Simulation summary

trigonal lutetium oxyselenide (space group P-3m1) / r2SCAN meta-GGA / volume 16.2 Å³ per atom
orthorhombic neodymium manganite (space group Pnma) / r2SCAN+U+rVV10 / volume 11.9 Å³ per atom; vs observed: volume 11.95 Å³/atom (diffraction)